Computed values

HSE06 gives VTaZr2Ge2 [Immm, no. 71] a V/N of 17.6 Å³ per atom.

N12-SX predicts that AgCNS [C2/c] (+1.5% uniaxial strain along [100]) has a calculated direct gap Eg,dir of 3.718 eV.

PET-MAD-S 1.6 (machine-learned potential) predicts that InHfSc [P4/nmm, no. 129] has a ΔEf of -0.27 eV atom⁻¹.

HSE06 gives V4O9 [Pnma] (+1.5% uniaxial strain along [010]) a V/N of 12.0 Å³ per atom. As measured, unstrained V4O9 (Pnma) has a volume of 11.76 Å³/atom (diffraction).

r²SCAN gives TiMnAgS4 [Imma, no. 74] ((001) biaxial strain, ε = -3%) a longest Mn bond length in the first coordination shell of 2.695 Å and a perpendicular strain ε⊥ along the (001) normal of 4.503 %.

M08-SO gives Ag2Ba2O2Se [Immm, no. 71] a calculated bandgap energy of 2.73 eV.

HSE06 predicts that CaRh2Sn7 [I4/mmm] has a V/N of 23.1 Å³ per atom.

PBEsol predicts that LaRuMnSi2 [I-4m2] has an orbital moment m_orb of the most strongly magnetic element of 0.028 Bohr magnetons, a Poisson's ratio νH in the Hill approximation of 0.266, a longitudinal sound velocity vl (polycrystalline) of 5.831 km s⁻¹, a transverse acoustic velocity vT in polycrystalline form of 3.293 km s⁻¹ and a Debye temperature from elastic constants of 423.8 K.

r²SCAN predicts that NiMnCo2Fe6 [P4mm, no. 99] (P4mm ordering, 0% unlike pairs) has a V/N of 11.8 Å³ per atom.

HSE06@PBE predicts that CdI2-type MgI2 [P-3m1] has a calculated bandgap energy of 4.45 eV.

PBEsol predicts that Cu6NiCo [P4/mmm, no. 123] has a magnetic moment per atom of 0.18 μB per atom.

EAM (force field) gives AlAg8 [I4/mmm, no. 139] an incompressibility of 100 GPa.